First-principles data

Ta3Mo2Fe (P4/mmm, tetragonal) by HSE06 hybrid DFT (remark: doubtful: it includes the strain energy of another functional's geometry) → E_f -0.10 eV atom⁻¹
InSb2O4Br (P4/mmm, tetragonal), neutral interstitial H atom (H_{i}), calculated in a cell of 32 atoms by DFT (PBEsol) → calculated maximum bandgap in the neighbourhood of the Fermi energy 0.983 eV, calculated electronic gap between occupied and empty levels 0.000 eV
Zr3O (P6322) by DFT (PBEsol) → V/N 17.4 Å3/atom; vs lab value: Zr3O (R-3c): volume = 17.83 Å³/atom (diffraction)
Pd3AuSb8 (R-3, rhombohedral) by DFT (PBEsol) → E_f -0.30 eV atom⁻¹
VPt3Se8 (P2/m, monoclinic), neutral Pt-on-Se antisite (Pt_{Se}) (site 1 of 4), calculated in a cell of 24 atoms by rVV10 → D(E) averaged from about 0.4 eV below to about 0.4 eV above EF 0.437 states/eV per atom, spin polarisation in the vicinity of the Fermi level 40.29 %, net spin magnetisation per cell 2.801 μB, largest single-site spin moment (m_max) 1.608 μB
FeSi-type RuSi (P213, cubic), Li at the Ru position (Li_{Ru}), on 1 of 16 sublattice sites by MS1 (remark: doubtful: it includes the strain energy of another functional's geometry) → substitution energy 0.69 eV
Y3Ru2Zn (P4/mmm, tetragonal) by r2SCAN meta-GGA → D(E) averaged from about 0.2 eV below to about 0.2 eV above EF 0.608 states/eV per atom
CoSb2-type IrN2, Cr at the Ir position (Cr_{Ir}), on 1 of 16 sublattice sites by r2SCAN meta-GGA → a 4.838 Å, b-axis lattice constant 4.893 Å, unit-cell edge length c 4.875 Å, average bond length at the dopant site (6 nearest neighbors) 2.062 Å, relative change in volume per atom -0.312 %
bcc Au, (3 1 1)-oriented surface, 9.3-Å-thick slab by DFT (PBEsol) → electron work function 5.29 eV; vs lab value: Au (fcc, Fm-3m): work function = 5 eV (UPS)
Ca4Bi2AsPO12 (Cm, monoclinic) by r2SCAN meta-GGA → ΘD (elastic) 349.4 K
BaCaMg (I4mm, tetragonal), neutral Mg vacancy (V_{Mg}), 27 atoms per supercell, pure elements as reference by DFT (PBEsol) → defect formation energy 0.69 eV
LuZnSn2 (P4/nmm, tetragonal), (1 0 0)-oriented surface, 4.3-Å-thick slab by HSE06 hybrid DFT (remark: doubtful: it includes the strain energy of another functional's geometry) → specific surface energy 0.76 J m⁻²
beta-MoGe2 (I4/mmm, tetragonal), In at the Ge position (In_{Ge}), on 1 of 18 sublattice sites by HSE06 hybrid DFT → substitution energy 1.19 eV
rhombohedral BiFeO3, Au at the Bi position (Au_{Bi}), on 1 of 8 sublattice sites by r2SCAN meta-GGA (remark: doubtful: the result may have an error that comes from the set-up or the analysis) → average bond length at the dopant site (6 nearest neighbors) 2.301 Å
Pd (R-3m, rhombohedral), (0001)-oriented surface, 6.8-Å-thick slab by DFT (PBEsol) → D(E) averaged from about 0.2 eV below to about 0.2 eV above EF 2.511 states/eV per atom
Ba8AuIn2 (C2/m), (110) surface, 11.2 Å film by DFT (PBEsol) → electron work function 2.47 eV